Simulation summary

kesterite-type Cu2ZnSnSe4 by DFT-r2SCAN (remark: without scattering by electrons) -> lattice thermal conductivity along a at 300 K by the Boltzmann equation in r2SCAN 7.03 W/(m K), lattice thermal conductivity along b at 300 K by the Boltzmann equation in r2SCAN 7.03 W/(m K), lattice thermal conductivity along c at 300 K by the Boltzmann equation in r2SCAN 7.44 W/(m K), mean lattice thermal conductivity with one isotope of each element at 300 K by the Boltzmann equation in r2SCAN 7.23 W/(m K), lattice thermal conductivity in its best direction at 300 K by the Boltzmann equation in r2SCAN 7.44 W/(m K); vs experimental value: thermal conductivity = 3.3 W/(m K) (300 K), thermal conductivity = 3.2 W/(m K)
Er2GaTe (space group Cmcm) by Boltzmann equation in the hybrid HSE06 (remark: without scattering by electrons; metallic, and in good metals electrons carry most of the heat; the lattice part leaves out scattering by electrons, so may be too high) -> ratio of the best direction's lattice thermal conductivity to the worst's at 300 K by the Boltzmann equation in HSE06 2.40, lattice thermal conductivity in its worst direction at 300 K by the Boltzmann equation in HSE06 2.86 W/(m K), mean lattice thermal conductivity at 300 K by the Boltzmann equation in HSE06 5.46 W/(m K), mean lattice thermal conductivity in HSE06 at 300 K in grains of 20 nm 2.12 W/(m K)
BaY2NiO5 (space group Immm), temperature: 300, mass of: Ba, mass: 226.0 by Boltzmann equation in the hybrid HSE06, with Ba's mass set to 226 (remark: without scattering by spins) -> lattice thermal conductivity along b at 300 K by the Boltzmann equation in HSE06, with one element's mass changed 2.59 W/(m K), lattice thermal conductivity along c at 300 K by the Boltzmann equation in HSE06, with one element's mass changed 2.14 W/(m K)
Sc3Ni2Al4 (space group P-6) by DFT-r2SCAN -> volume 16.6 Å³/atom
HfMoMn (space group Imma) by DFT-r2SCAN -> largest atomic moment 2.53 μB, magnetisation 0.00 T, size of the spin polarisation at Fermi level 0.00 %, lead of parallel spins over the best other order -64 meV per magnetic atom
Sr2FeAlO6 (space group P4/mmm) by r2SCAN+U -> energy of formation -2.60 eV/atom
(10-11) Fe3GaC surface (space group Pm-3m) by DFT-r2SCAN -> surface energy 1.74 J/m2
α-Ti by DFT-r2SCAN -> bulk modulus 118 GPa; vs experimental value: bulk modulus = 105.1 GPa (300 K)
K2CuSb (space group Cmcm) by r2SCANh -> volume 32.5 Å³/atom
Zr6ZnBi2 (space group P-62m) by anisotropic Eliashberg theory in r2SCAN -> superconducting temperature by anisotropic Eliashberg theory in r2SCAN 0.0 K
Fe8Zn (space group I4/mmm) by Meep, on r2SCAN -> wire-grid extinction ratio at 193 nm 10.8 dB, wire-grid transmittance at 193 nm 23 %
MgIn2Te4 (space group I-4) by DFT-r2SCAN -> lattice thermal conductivity in its best direction at 300 K by the Boltzmann equation in r2SCAN 3.61 W/(m K)